{"compound": "V2AuS4", "space_group": "Imm2", "method": "HSE", "calculated band gap [eV]": 0.0}
{"compound": "MgLaPt2Al2", "space_group": "P-3m1", "system": "(10-10) surface, 11.4 Å film", "method": "GGA-PBEsol", "work function [eV]": 4.4}
{"compound": "In₇As₅Sb₂", "space_group": "#119", "system": "Pb substitutional on In (site 4 of 4), 1 out of 14", "method": "HSE", "calculated gap between filled and empty levels [eV]": 0.000}
{"compound": "HfTaNb", "space_group": "#156", "method": "GGA-PBEsol", "formation energy [eV per atom]": 0.1}
{"compound": "InI2", "space_group": "Pnna", "system": "(001) surface, 5.5 Å film", "method": "AM05", "electron affinity [eV]": 3.7}
{"compound": "K₂Ag₂ZrS₄", "space_group": "#21", "method": "GGA-PBEsol", "electron effective mass [electron masses]": 0.39}
{"compound": "Ga3AlNAs3", "space_group": "Pmm2", "system": "neutral As vacancy (site 2 of 3), 32-atom cell, from the pure elements", "method": "r²SCAN", "formation energy [eV]": 2.7}
{"compound": "Ta2NbTe4", "space_group": "Pm", "method": "optB88-vdW", "remark": "doubtful: it includes the strain energy of another functional's geometry", "energy of mixing from Nb3Te4 and Ta3Te4 in the P63/m structure [meV/atom]": -1.646}
{"compound": "BaMg₂Ag₂Ga₂(101̄1) slab", "space_group": "#166", "system": "7.8 Å thick", "method": "optPBE-vdW", "density of states within about 0.2 eV of the Fermi level [states/eV per atom]": 0.559}
{"compound": "B-Ta2O5", "space_group": "C2/c", "method": "HSE", "lattice constant a [Å]": 12.81, "lattice constant b [Å]": 4.874, "lattice constant c [Å]": 5.539, "experiment": "a = 12.785, b = 4.854, c = 5.528 Å (X-ray powder diffraction, on the paper's own axes)"}
{"compound": "La₅Sn₃I", "space_group": "#193", "system": "Se substitutional on I, 1 out of 4", "method": "r²SCAN", "lattice constant a [Å]": 9.751, "lattice constant c [Å]": 7.183, "mean distance from the doped site to its 8 nearest neighbours [Å]": 3.194, "change in volume per atom [%]": -0.489}
{"compound": "Ta₂PdS₆", "space_group": "#12", "system": "vanadium substitutional on Ta, with 25% vanadium", "method": "r²SCAN+D3(BJ)", "density of states within about 0.4 eV of the Fermi level [states/eV per atom]": 0.141}